Relaxed structures from a DFT study of interstitial Co in SrBi2Ta2O9 (Cmc21)

They can include metastable forms and reference structures, such as a clean host or a free molecule. Learned potentials proposed many of the starting structures, and made any amorphous part.

A periodic cell (Bi36CoO162Sr18Ta36, atomic moments summing to 1 μB), relaxed in r2SCAN:
253
Lattice="12.5713 8.3291 0 12.5713 -8.3291 0 0 0 -16.6749" pbc="T T T"
Bi 7.521 -1.209 -16.304
Bi 17.599 -1.204 -16.311
Bi 5.029 1.576 -16.308
Bi 20.096 1.578 -16.329
Bi 7.541 4.349 -16.315
Bi 17.57 4.357 -16.269
O 10.463 -2.696 -15.521
O 14.705 -2.688 -15.517
O 2.107 0.088 -15.512
O 23.028 0.067 -15.5
O 10.455 2.858 -15.518
O 14.698 2.865 -15.514
O 10.871 -5.497 -15.397
O 14.276 -5.492 -15.389
O 10.875 0.057 -15.398
O 14.271 0.061 -15.392
O 10.882 5.602 -15.394
O 14.271 5.609 -15.388
O 6.298 -2.681 -15.079
O 18.843 -2.676 -15.115
O 6.263 0.099 -15.106
O 18.87 0.101 -15.119
O 6.305 2.874 -15.112
O 18.837 2.88 -15.101
O 12.571 -7.177 -14.074
O 12.575 -1.629 -14.08
O 8.622 -0.998 -14.107
O 16.525 -0.996 -14.105
O 3.951 1.778 -14.102
O 21.191 1.783 -14.104
O 12.571 3.92 -14.074
O 8.621 4.557 -14.113
O 16.518 4.561 -14.081
Ta 10.463 -6.919 -14.008
Ta 14.673 -6.923 -14.003
Sr 12.568 -4.15 -13.987
Ta 10.469 -1.374 -14.016
Ta 14.677 -1.369 -14.01
Sr 12.57 1.4 -13.988
Ta 10.468 4.184 -14.01
Ta 14.666 4.185 -14.001
Sr 12.567 6.96 -13.98
Bi 7.537 -4.33 -13.532
Bi 17.603 -4.341 -13.535
Bi 5.024 -1.554 -13.516
Bi 20.115 -1.558 -13.539
Bi 7.545 1.211 -13.529
Bi 17.603 1.224 -13.543
O 10.456 -2.854 -12.745
O 14.689 -2.853 -12.741
O 2.116 -0.077 -12.736
O 23.023 -0.067 -12.726
O 10.447 2.7 -12.745
O 14.69 2.7 -12.741
O 10.872 -5.601 -12.615
O 14.266 -5.604 -12.615
O 10.874 -0.052 -12.621
O 14.271 -0.051 -12.619
O 10.868 5.503 -12.616
O 14.26 5.503 -12.61
O 6.299 -2.859 -12.319
O 18.845 -2.864 -12.342
O 6.272 -0.084 -12.328
O 18.873 -0.085 -12.349
O 6.304 2.689 -12.333
O 18.839 2.691 -12.339
O 8.62 -4.54 -11.325
O 16.525 -4.547 -11.337
O 12.572 -3.922 -11.299
O 3.944 -1.765 -11.323
O 21.19 -1.77 -11.327
O 8.624 1.004 -11.331
O 16.519 1.003 -11.332
O 12.571 1.644 -11.316
O 12.567 7.192 -11.3
Sr 12.566 -6.943 -11.204
Ta 10.468 -4.169 -11.232
Ta 14.677 -4.176 -11.236
Sr 12.576 -1.396 -11.223
Ta 10.471 1.385 -11.241
Ta 14.669 1.381 -11.234
Sr 12.565 4.162 -11.203
Ta 10.465 6.936 -11.227
Ta 14.666 6.934 -11.226
Bi 17.588 -1.214 -10.792
Bi 5.034 1.562 -10.752
Bi 20.104 1.573 -10.766
Bi 7.536 4.334 -10.763
Bi 17.59 4.347 -10.76
Bi 7.537 -1.212 -10.747
O 10.462 -2.679 -9.976
O 14.686 -2.7 -9.966
O 2.108 0.082 -9.956
O 10.456 2.861 -9.964
O 14.681 2.859 -9.96
O 23.028 0.078 -9.943
O 10.865 -5.491 -9.833
O 14.278 -5.499 -9.842
O 10.892 0.069 -9.849
O 14.261 0.065 -9.847
O 10.873 5.61 -9.838
O 14.26 5.612 -9.837
O 18.825 -2.687 -9.571
O 6.269 0.092 -9.553
O 18.852 0.098 -9.588
O 6.302 2.868 -9.557
O 18.825 2.867 -9.579
O 6.291 -2.684 -9.546
O 8.627 -0.998 -8.559
O 16.507 -0.98 -8.615
O 3.953 1.765 -8.552
O 8.614 4.548 -8.566
O 16.516 4.554 -8.563
O 12.571 -7.17 -8.514
Ta 14.672 -6.926 -8.451
Sr 12.588 -4.146 -8.456
O 12.591 -1.619 -8.544
Ta 14.661 -1.374 -8.462
Ta 10.481 -1.347 -8.473
O 21.183 1.762 -8.542
O 12.566 3.928 -8.517
Ta 10.465 4.182 -8.452
Ta 14.67 4.185 -8.451
Ta 10.459 -6.919 -8.446
Sr 12.58 1.412 -8.431
Sr 12.565 6.958 -8.424
Bi 17.527 1.179 -8.055
Bi 17.594 -4.369 -7.969
Bi 7.508 -4.316 -7.993
Bi 5.008 -1.568 -7.958
Bi 20.077 -1.601 -8.008
Bi 7.543 1.195 -7.963
O 10.512 -2.818 -7.219
O 14.725 -2.848 -7.186
O 2.113 -0.074 -7.178
O 23.036 -0.054 -7.155
O 10.452 2.706 -7.179
O 14.694 2.701 -7.184
O 10.861 -5.589 -7.052
O 14.28 -5.6 -7.061
O 10.888 -0.039 -7.071
O 14.285 -0.049 -7.067
O 10.854 5.508 -7.06
O 14.272 5.501 -7.059
O 18.726 -0.198 -6.868
O 6.269 -2.881 -6.771
O 18.846 -2.91 -6.779
O 6.271 -0.109 -6.771
O 6.297 2.662 -6.771
O 18.815 2.665 -6.831
O 16.534 -4.55 -5.763
O 8.609 -4.263 -5.82
O 12.604 -3.893 -5.782
O 3.947 -1.771 -5.771
O 21.178 -1.74 -5.753
O 8.63 0.987 -5.775
O 16.527 0.993 -5.777
Sr 12.578 -6.964 -5.663
Ta 14.687 -4.173 -5.673
Ta 10.547 -4.11 -5.718
Sr 12.592 -1.364 -5.65
Ta 23.03 -1.397 -5.666
Ta 10.473 1.379 -5.672
Ta 14.686 1.383 -5.671
O 12.58 1.633 -5.748
Sr 12.569 4.159 -5.65
Ta 14.671 6.93 -5.668
O 12.576 7.176 -5.745
Bi 19.942 1.349 -5.389
Bi 7.535 -1.251 -5.186
Bi 17.524 -1.295 -5.172
Bi 5.037 1.538 -5.186
Bi 7.54 4.319 -5.194
Bi 17.601 4.308 -5.161
O 10.566 -2.651 -4.415
O 14.693 -2.695 -4.402
O 2.119 0.083 -4.401
O 23.061 0.06 -4.369
O 10.458 2.859 -4.404
O 14.702 2.861 -4.401
O 10.913 -5.487 -4.263
O 14.263 -5.495 -4.281
Co 8.938 -5.361 -4.29
O 10.887 0.072 -4.273
O 14.283 0.06 -4.279
O 10.873 5.601 -4.283
O 14.275 5.607 -4.276
O 6.281 -2.691 -3.967
O 18.822 -2.724 -3.999
O 18.829 0.001 -3.99
O 6.272 0.076 -3.989
O 6.309 2.848 -3.994
O 18.841 2.801 -4.015
O 8.629 -1.03 -3.002
O 16.523 -1.027 -2.996
O 3.959 1.769 -2.995
O 12.576 3.924 -2.963
O 8.62 4.543 -2.995
O 16.527 4.549 -2.978
O 12.599 -7.203 -2.934
Ta 10.517 -6.949 -2.864
Ta 14.678 -6.925 -2.887
O 12.595 -1.611 -2.942
Ta 10.482 -1.366 -2.895
Ta 14.666 -1.37 -2.88
Sr 12.581 1.404 -2.867
Ta 10.468 4.179 -2.893
Ta 14.676 4.181 -2.888
Sr 12.575 6.938 -2.868
Sr 12.594 -4.131 -2.85
O 21.213 1.734 -2.78
Bi 7.46 -4.278 -2.357
Bi 17.601 -4.347 -2.414
Bi 20.099 -1.565 -2.424
Bi 4.998 -1.528 -2.389
Bi 7.54 1.217 -2.416
Bi 17.6 1.214 -2.419
O 10.474 -2.852 -1.629
O 14.694 -2.857 -1.621
O 2.138 -0.079 -1.618
O 23.068 -0.09 -1.596
O 10.459 2.696 -1.625
O 14.692 2.698 -1.62
O 10.932 -5.597 -1.487
O 14.283 -5.603 -1.496
O 10.881 -0.047 -1.501
O 14.287 -0.048 -1.493
O 10.874 5.494 -1.496
O 14.278 5.499 -1.494
O 18.834 -2.863 -1.219
O 6.259 -0.064 -1.215
O 18.876 -0.084 -1.22
O 6.31 2.693 -1.216
O 18.776 2.687 -1.172
O 6.252 -2.788 -1.141
O 8.626 -4.531 -0.224
O 16.53 -4.546 -0.206
O 12.588 -3.905 -0.167
O 3.943 -1.751 -0.185
O 21.193 -1.771 -0.217
O 8.623 1.006 -0.218
O 16.523 1 -0.207
O 12.577 1.636 -0.179
O 12.578 7.179 -0.172
Sr 12.583 -6.951 -0.073
Ta 10.479 -4.178 -0.124
Ta 14.679 -4.171 -0.104
Sr 12.575 -1.389 -0.084
Ta 10.469 1.379 -0.114
Ta 14.678 1.384 -0.107
Sr 12.575 4.156 -0.087
Ta 10.469 6.925 -0.105
Ta 14.664 6.937 -0.104

A periodic cell (Bi16CoO72Sr8Ta16, charge +1), relaxed in r2SCAN with forces of up to 0.20 eV/Å left:
113
Lattice="0 0 -11.1166 0 11.1055 -5.5583 12.5713 -2.7764 0" pbc="T T T"
O 10.451 8.383 -15.519
O 1.729 8.362 -15.394
O 6.331 8.407 -15.183
O 12.569 3.937 -14.066
O 8.609 4.519 -14.077
O 3.972 7.309 -14.08
Ta 10.46 4.173 -13.999
Sr 12.559 6.927 -13.989
Ta 2.124 6.955 -13.996
Bi 5.121 9.654 -13.655
Bi 5.091 4.055 -13.632
Bi 7.62 6.77 -13.608
O 10.473 2.688 -12.729
O 2.127 5.477 -12.697
O 10.462 8.243 -12.735
O 1.792 2.711 -12.599
O 10.857 5.501 -12.611
O 1.704 8.263 -12.601
O 6.475 8.381 -12.494
O 6.279 5.535 -12.416
O 6.279 2.751 -12.3
O 3.969 9.401 -11.385
O 8.615 1.008 -11.333
Ta 2.054 4.106 -11.255
O 0.02 4.405 -11.287
O 8.593 6.586 -11.346
O 0.002 9.923 -11.257
Sr 12.564 -1.434 -11.222
Ta 10.465 1.369 -11.224
Sr 12.553 4.169 -11.208
Ta 10.44 6.924 -11.224
Ta 2.102 9.693 -11.241
O 3.987 3.94 -11.043
Bi 5.099 7.327 -11.045
Bi 7.59 -1.215 -10.769
Bi 7.425 4.327 -10.782
Bi 5.029 1.573 -10.703
O 10.882 0.037 -9.851
O 2.109 0.066 -9.944
O 10.468 2.836 -9.946
O 2.104 5.545 -9.881
O 10.455 8.404 -9.948
O 1.681 2.785 -9.844
Co 4.002 5.403 -9.77
O 10.832 5.59 -9.836
O 1.771 8.359 -9.828
O 6.289 0.071 -9.568
O 6.04 5.576 -9.644
O 6.304 8.462 -9.598
O 6.323 2.801 -9.495
O 8.628 -1.016 -8.598
O 3.945 6.989 -8.619
O 12.563 -1.646 -8.525
Ta 10.476 -1.384 -8.455
O 3.948 1.7 -8.532
Ta 10.421 4.177 -8.453
O 8.579 4.517 -8.534
O 0.011 6.701 -8.537
Ta 2.072 1.395 -8.436
Sr 12.561 1.396 -8.422
Sr 12.563 6.947 -8.433
Ta 2.044 6.959 -8.395
Bi 7.596 1.251 -7.952
Bi 7.456 6.743 -7.993
Bi 5.091 9.62 -8.008
Bi 4.978 3.883 -7.871
O 2.058 -0.088 -7.174
O 10.453 2.688 -7.18
O 10.487 8.25 -7.182
O 10.866 -0.064 -7.064
O 1.706 2.726 -7.054
O 2.045 5.487 -7.105
O 10.875 5.478 -7.066
O 1.749 8.281 -7.05
O 6.299 -0.057 -6.79
O 6.225 5.46 -6.762
O 6.285 8.241 -6.824
O 6.417 2.652 -6.653
O 8.604 6.586 -5.864
O 8.634 0.993 -5.748
Ta 10.488 1.375 -5.664
O 12.56 1.613 -5.715
O 3.936 3.761 -5.697
Ta 10.458 6.919 -5.691
O 3.973 9.353 -5.744
O 0.004 9.92 -5.736
Sr 12.563 -1.421 -5.644
Ta 2.084 4.143 -5.637
Sr 12.567 4.16 -5.621
Ta 2.126 9.718 -5.647
Bi 7.601 -1.17 -5.214
Bi 5.048 1.533 -5.176
Bi 7.536 4.313 -5.234
Bi 5.019 7.129 -5.221
O 2.12 0.061 -4.399
O 10.462 2.839 -4.385
O 10.88 0.033 -4.283
O 1.675 2.805 -4.264
O 2.103 5.594 -4.342
O 10.824 5.592 -4.289
O 6.293 0.093 -3.978
O 6.309 2.882 -3.967
O 6.255 5.618 -4.012
O 8.631 -0.965 -2.953
O 3.967 1.74 -3.017
Ta 10.475 -1.369 -2.886
O 0.018 1.149 -2.929
Ta 2.123 1.366 -2.913
Sr 12.568 1.402 -2.874
Bi 7.562 1.243 -2.394
O 2.123 -0.091 -1.615
O 10.891 -0.048 -1.495
O 6.269 -0.074 -1.235

A periodic cell (Bi16CoO72Sr8Ta16, charge +2, atomic moments summing to 1 μB), relaxed in r2SCAN with forces of up to 0.20 eV/Å left:
113
Lattice="0 0 -11.1166 0 11.1055 -5.5583 12.5713 -2.7764 0" pbc="T T T"
O 10.485 8.394 -15.475
O 1.818 8.406 -15.367
O 6.286 8.347 -15.056
O 8.587 4.512 -14.104
Ta 10.414 4.187 -13.989
O 0.048 6.698 -14.033
Ta 2.026 7.022 -14.038
Sr 12.555 6.976 -13.977
O 3.977 7.162 -13.784
Bi 7.425 6.779 -13.539
Bi 5.015 9.497 -13.452
O 10.456 2.714 -12.703
O 2.199 5.529 -12.69
O 10.475 8.283 -12.701
O 1.784 2.722 -12.591
O 10.86 5.513 -12.617
O 1.688 8.304 -12.601
Co 4.088 5.713 -12.487
O 6.318 2.628 -12.4
O 6.061 5.493 -12.433
O 6.34 8.302 -12.246
O 3.957 4.103 -11.377
O 8.636 0.971 -11.27
O 0.048 4.419 -11.342
O 8.598 6.58 -11.317
O 3.962 9.372 -11.263
O 0.011 9.966 -11.284
Sr 0.011 1.363 -11.199
Ta 10.466 1.37 -11.216
Ta 2.045 4.141 -11.157
Sr 12.56 4.174 -11.191
Ta 10.44 6.932 -11.225
Ta 2.065 9.712 -11.199
Bi 5.107 1.5 -10.764
Bi 7.444 4.39 -10.76
Bi 7.573 -1.251 -10.685
Bi 4.981 7.292 -10.548
O 2.14 0.106 -9.956
O 10.523 2.829 -9.923
O 2.053 5.633 -9.901
O 10.467 8.384 -9.913
O 10.93 0.048 -9.841
O 1.751 2.825 -9.813
O 10.873 5.597 -9.843
O 1.705 8.385 -9.817
O 6.296 2.878 -9.59
O 6.276 0.078 -9.547
O 6.25 5.698 -9.523
O 6.373 8.459 -9.445
O 8.646 -0.984 -8.559
O 8.6 4.522 -8.615
O 0.029 1.157 -8.493
O 3.984 1.769 -8.499
Ta 10.451 4.189 -8.453
O 0.006 6.736 -8.458
O 3.945 7.379 -8.516
Ta 10.508 -1.361 -8.436
Ta 2.135 1.388 -8.402
Sr 0.008 4.193 -8.388
Ta 2.065 6.968 -8.41
Sr 12.555 6.959 -8.415
Bi 7.605 1.219 -7.99
Bi 5.004 3.955 -7.977
Bi 7.556 6.796 -7.992
Bi 5.026 9.617 -7.883
O 2.154 -0.098 -7.175
O 2.14 5.483 -7.152
O 10.888 -0.029 -7.058
O 10.449 2.727 -7.15
O 10.829 5.516 -7.057
O 10.507 8.266 -7.13
O 1.728 2.725 -7.034
O 1.713 8.283 -7.018
O 6.301 -0.077 -6.777
O 6.336 2.688 -6.822
O 6.269 5.495 -6.775
O 6.3 8.219 -6.739
O 8.637 0.999 -5.795
O 3.981 3.784 -5.755
O 3.982 9.399 -5.794
Ta 10.486 1.388 -5.659
Ta 2.136 4.165 -5.653
Sr 12.551 4.17 -5.658
O 0.014 4.412 -5.725
O 8.621 6.577 -5.718
Ta 2.128 9.762 -5.686
O 0.029 9.928 -5.688
Sr -0.001 1.391 -5.635
Ta 10.47 6.929 -5.645
Bi 5.123 1.426 -5.331
Bi 7.612 4.35 -5.276
Bi 5.091 7.038 -5.275
Bi 7.616 -1.227 -5.191
O 2.087 0.096 -4.397
O 10.485 2.839 -4.355
O 2.14 5.636 -4.366
O 10.862 0.039 -4.276
O 1.723 2.846 -4.254
O 10.879 5.576 -4.268
O 6.448 2.736 -4.126
O 6.283 5.564 -4.072
O 6.322 0.063 -4.008
O 3.993 1.693 -3.029
Ta 10.493 -1.378 -2.872
O 8.635 -1.028 -2.946
O 0.021 1.176 -2.932
Ta 2.11 1.422 -2.9
Sr 12.567 1.393 -2.876
Bi 5.117 3.699 -2.721
Bi 7.624 1.145 -2.427
O 2.116 -0.081 -1.635
O 10.883 -0.034 -1.493
O 6.311 -0.087 -1.173

A periodic cell (Bi16CoO72Sr8Ta16, charge -1), relaxed in r2SCAN with forces of up to 0.21 eV/Å left:
113
Lattice="0 0 -11.1166 0 11.1055 -5.5583 12.5713 -2.7764 0" pbc="T T T"
O 10.556 8.381 -15.515
O 1.703 8.377 -15.401
O 6.284 8.404 -15.115
O 8.673 4.596 -14.213
Ta 10.512 4.177 -14.053
O 0.006 6.674 -14.086
O 3.935 7.33 -14.061
Ta 2.095 6.953 -14.001
Sr 12.569 6.969 -14.002
Bi 7.508 6.87 -13.635
Bi 5.047 4.003 -13.544
Bi 4.978 9.551 -13.48
O 10.456 2.693 -12.76
O 2.118 5.454 -12.754
O 10.465 8.244 -12.741
O 1.703 2.699 -12.62
O 10.89 5.483 -12.619
O 1.647 8.266 -12.618
O 6.347 5.453 -12.355
O 6.331 2.698 -12.325
O 6.3 8.244 -12.346
Bi 8.004 4.219 -11.423
O 8.625 6.525 -11.405
O 3.918 9.297 -11.363
O 8.636 1 -11.342
O 3.946 3.792 -11.32
O 0.009 4.386 -11.346
O 12.539 7.172 -11.264
Sr 0.002 1.372 -11.213
Ta 10.489 1.362 -11.249
Ta 2.097 4.144 -11.238
Sr 12.545 4.137 -11.189
Ta 10.47 6.932 -11.247
Ta 2.09 9.693 -11.236
Bi 7.518 -1.223 -10.772
Bi 5.012 1.566 -10.775
Bi 5.088 7.011 -10.682
O 2.095 0.081 -9.965
O 10.533 2.82 -9.98
O 2.082 5.621 -9.967
O 10.418 8.389 -9.959
O 10.88 0.035 -9.854
O 1.686 2.825 -9.843
O 10.753 5.568 -9.835
O 1.667 8.377 -9.846
O 6.265 0.088 -9.607
O 6.27 8.466 -9.566
O 6.207 2.772 -9.444
O 6.228 5.694 -9.35
Co 7.656 3.865 -9.049
O 8.617 -1.12 -8.636
O 3.933 1.739 -8.559
O 3.909 7.33 -8.571
Ta 10.465 -1.397 -8.483
O 0.001 1.164 -8.492
Ta 2.098 1.404 -8.45
O 12.539 3.929 -8.516
Ta 10.37 4.15 -8.451
Ta 2.062 6.954 -8.457
Sr 12.553 1.399 -8.425
Sr 12.543 6.921 -8.432
Bi 7.53 1.325 -8.082
Bi 7.487 6.905 -7.972
Bi 4.963 9.595 -7.972
Bi 4.997 4.107 -7.937
O 8.657 4.868 -7.943
O 2.086 -0.105 -7.194
O 10.467 2.678 -7.179
O 2.099 5.46 -7.195
O 10.445 8.242 -7.185
O 10.817 -0.06 -7.071
O 1.72 2.714 -7.051
O 1.701 8.263 -7.059
O 10.947 5.506 -7.036
O 6.319 2.754 -6.764
O 6.208 8.293 -6.761
O 6.156 -0.081 -6.712
O 6.204 5.581 -6.679
O 3.938 9.372 -5.793
O 0.034 9.983 -5.767
Sr 12.565 -1.394 -5.664
O 8.6 1.035 -5.669
Ta 10.438 1.351 -5.677
O 3.948 3.822 -5.744
Ta 2.091 4.155 -5.667
O 0.008 4.38 -5.75
Sr 0.003 6.906 -5.684
Ta 10.476 6.897 -5.701
Ta 2.077 9.711 -5.672
O 8.625 6.615 -5.649
Bi 7.482 -1.174 -5.264
Bi 5.048 1.601 -5.229
Bi 7.539 4.406 -5.226
Bi 4.985 7.122 -5.208
O 2.13 0.073 -4.422
O 10.497 2.84 -4.411
O 2.111 5.635 -4.404
O 10.884 0.028 -4.293
O 1.7 2.818 -4.285
O 10.945 5.596 -4.296
O 6.247 0.113 -4.001
O 6.31 2.889 -3.984
O 6.226 5.663 -3.97
O 12.568 -1.659 -2.978
O 8.619 -0.979 -2.974
O 3.952 1.775 -2.974
Ta 10.461 -1.384 -2.903
Ta 2.109 1.391 -2.901
Sr 0.005 4.157 -2.886
Bi 7.548 1.172 -2.476
O 2.133 -0.101 -1.654
O 10.889 -0.069 -1.519
O 6.245 -0.066 -1.257

A periodic cell (Bi16CoO72Sr8Ta16, charge -1), relaxed in r2SCAN with forces of up to 0.16 eV/Å left:
113
Lattice="0 0 -11.1166 0 11.1055 -5.5583 12.5713 -2.7764 0" pbc="T T T"
O 10.431 8.42 -15.535
O 1.711 8.354 -15.397
O 6.335 8.405 -15.155
O 12.552 3.931 -14.078
O 8.614 4.524 -14.112
O 3.956 7.304 -14.067
Ta 10.466 4.17 -14.006
Ta 2.121 6.947 -14.003
Sr 0.002 9.705 -13.991
Bi 7.555 6.776 -13.603
Bi 5.096 9.601 -13.626
Bi 5.039 3.998 -13.545
O 10.441 2.668 -12.759
O 10.463 8.217 -12.757
O 2.084 5.5 -12.688
O 1.695 2.705 -12.645
O 10.86 5.48 -12.604
O 1.688 8.279 -12.614
O 6.396 8.318 -12.451
O 6.271 5.504 -12.382
O 6.326 2.703 -12.341
O 3.999 3.725 -11.35
O 3.971 9.382 -11.392
O 8.635 1.005 -11.313
O 12.552 1.635 -11.312
Ta 2.05 4.115 -11.252
O 8.603 6.555 -11.307
O 0.006 9.919 -11.252
Sr 0 1.344 -11.221
Ta 10.483 1.375 -11.226
Sr 0.018 6.946 -11.178
Ta 10.449 6.923 -11.228
Ta 2.123 9.693 -11.242
Bi 5.066 7.191 -10.915
Bi 7.581 -1.213 -10.772
Bi 5.081 1.532 -10.799
Bi 7.513 4.352 -10.735
O 10.462 2.856 -9.967
Co 3.8 5.156 -10.004
O 10.433 8.42 -9.987
O 2.08 0.039 -9.918
O 1.657 2.772 -9.859
O 10.893 0.049 -9.836
O 1.998 5.566 -9.842
O 10.857 5.608 -9.835
O 1.824 8.331 -9.83
O 6.327 2.803 -9.553
O 6.104 5.586 -9.597
O 6.297 0.054 -9.542
O 6.292 8.462 -9.542
O 8.612 4.561 -8.58
O 12.558 -1.66 -8.505
O 8.639 -0.999 -8.539
Ta 2.088 1.391 -8.462
O 3.941 1.746 -8.522
O 12.544 3.964 -8.496
Ta 10.484 -1.377 -8.447
Sr 0.015 4.208 -8.425
Ta 10.484 4.179 -8.449
Ta 2.248 6.948 -8.423
Sr 0.031 9.68 -8.432
O 4.026 7.516 -8.116
Bi 7.572 1.224 -7.966
Bi 4.964 3.948 -7.993
Bi 7.505 6.767 -7.963
Bi 5.027 9.543 -7.965
O 10.432 2.672 -7.2
O 10.462 8.228 -7.207
O 2.078 -0.059 -7.142
O 10.89 -0.069 -7.054
O 1.687 2.746 -7.077
O 2.064 5.527 -7.084
O 10.842 5.483 -7.041
O 1.683 8.298 -7.037
O 6.279 -0.071 -6.782
O 6.23 5.509 -6.759
O 6.36 8.298 -6.758
O 6.381 2.659 -6.704
O 8.642 0.971 -5.766
O 3.936 3.784 -5.75
O 8.604 6.596 -5.828
Sr 0.01 1.35 -5.655
Ta 10.487 1.373 -5.67
O 12.556 1.629 -5.728
Ta 2.096 4.143 -5.665
Sr 0.017 6.934 -5.667
Ta 10.464 6.93 -5.676
O 12.545 7.171 -5.721
O 3.972 9.4 -5.725
Ta 2.118 9.685 -5.676
Bi 5.063 7.119 -5.273
Bi 7.577 -1.197 -5.183
Bi 5.084 1.55 -5.223
Bi 7.521 4.321 -5.22
O 2.126 0.031 -4.369
O 10.451 2.852 -4.409
O 10.89 0.046 -4.28
O 1.68 2.787 -4.293
O 2.096 5.573 -4.328
O 10.834 5.61 -4.276
O 6.331 0.144 -4.014
O 6.308 2.888 -3.986
O 6.271 5.655 -4.027
O 12.563 -1.665 -2.971
O 8.637 -0.987 -2.991
O 3.957 1.76 -2.973
Ta 10.491 -1.384 -2.896
Ta 2.119 1.383 -2.905
Sr 0.004 4.181 -2.884
Bi 7.586 1.229 -2.413
O 2.098 -0.069 -1.59
O 10.878 -0.073 -1.496
O 6.319 -0.047 -1.19

A periodic cell (Bi16CoO72Sr8Ta16, charge -1), relaxed in r2SCAN with forces of up to 0.28 eV/Å left:
113
Lattice="0 0 -11.1166 0 11.1055 -5.5583 12.5713 -2.7764 0" pbc="T T T"
O 10.51 8.384 -15.501
O 1.694 8.4 -15.381
O 6.315 8.355 -15.162
O 3.957 7.305 -14.16
O 8.633 4.517 -14.124
Ta 10.461 4.19 -13.999
O 0.022 6.731 -14.011
Ta 2.108 6.974 -13.994
Sr 12.568 6.958 -13.975
Bi 7.558 6.783 -13.596
Bi 5.091 9.57 -13.608
O 10.476 2.711 -12.701
O 2.162 5.481 -12.72
O 10.515 8.272 -12.727
O 1.687 2.721 -12.608
O 10.871 5.513 -12.615
O 1.755 8.282 -12.588
O 6.273 5.452 -12.524
O 6.3 2.652 -12.395
O 6.352 8.282 -12.393
O 3.937 3.618 -11.433
O 8.618 6.633 -11.435
O 8.635 0.995 -11.28
O 0.049 4.419 -11.293
O 12.562 7.167 -11.289
O 3.955 9.529 -11.306
Sr 0.007 1.377 -11.208
Ta 10.458 1.378 -11.218
Ta 2.083 4.174 -11.22
Sr 12.568 4.185 -11.193
Ta 10.442 6.931 -11.232
Ta 2.087 9.738 -11.211
Bi 7.353 4.226 -10.912
Bi 7.592 -1.314 -10.796
Bi 5.092 1.403 -10.797
Bi 4.941 7.328 -10.769
Co 4.941 4.725 -10.319
O 2.071 0.089 -9.969
O 10.508 2.83 -9.91
O 2.15 5.639 -9.934
O 10.45 8.4 -9.941
O 10.906 0.047 -9.842
O 1.731 2.852 -9.815
O 10.836 5.593 -9.833
O 1.719 8.389 -9.836
O 6.315 5.888 -9.677
O 6.301 -0.065 -9.566
O 6.412 2.56 -9.487
O 6.314 8.547 -9.54
O 8.637 -1.088 -8.602
O 3.973 1.635 -8.59
O 3.944 7.451 -8.559
Ta 10.481 -1.376 -8.455
O 0.022 1.189 -8.503
Ta 2.098 1.389 -8.452
O 0.055 6.702 -8.484
Sr 0.008 4.181 -8.405
Ta 10.416 4.184 -8.443
O 8.6 4.527 -8.436
Ta 2.105 6.954 -8.422
Sr 0.001 9.715 -8.428
Bi 7.554 1.238 -8.033
Bi 4.872 3.848 -7.998
Bi 7.511 6.752 -8.023
Bi 5.033 9.57 -7.985
O 2.054 -0.082 -7.192
O 2.245 5.468 -7.156
O 10.431 8.262 -7.161
O 10.845 -0.042 -7.064
O 10.465 2.715 -7.145
O 10.891 5.504 -7.062
O 1.823 2.728 -7.04
O 1.713 8.269 -7.028
O 6.229 5.447 -6.862
O 6.29 -0.079 -6.808
O 6.287 8.239 -6.791
O 6.4 2.656 -6.731
O 0.026 4.395 -5.788
O 8.627 6.561 -5.771
O 0.001 9.961 -5.764
O 8.652 1.01 -5.657
Sr 0.002 1.375 -5.66
Ta 10.486 1.377 -5.655
Ta 10.475 6.92 -5.679
O 3.958 9.375 -5.74
Ta 2.103 9.71 -5.67
Ta 2.122 4.152 -5.612
Sr 12.569 4.151 -5.637
O 3.939 3.783 -5.388
Bi 7.525 4.32 -5.344
Bi 7.581 -1.178 -5.223
Bi 5.062 1.542 -5.229
Bi 5.016 7.072 -5.245
O 2.045 0.107 -4.399
O 10.543 2.83 -4.355
O 2.031 5.648 -4.376
O 10.935 0.037 -4.281
O 1.613 2.821 -4.251
O 10.888 5.591 -4.282
O 6.255 5.595 -4.105
O 6.307 0.137 -4.008
O 6.357 2.844 -4.009
O 8.648 -0.968 -3.006
O 3.942 1.742 -3.031
O 12.554 -1.661 -2.906
Ta 10.494 -1.372 -2.888
Ta 2.093 1.419 -2.879
Sr 12.567 1.433 -2.852
Bi 5.03 3.983 -2.607
Bi 7.593 1.219 -2.476
O 2.127 -0.088 -1.63
O 10.881 -0.034 -1.492
O 6.34 -0.091 -1.218
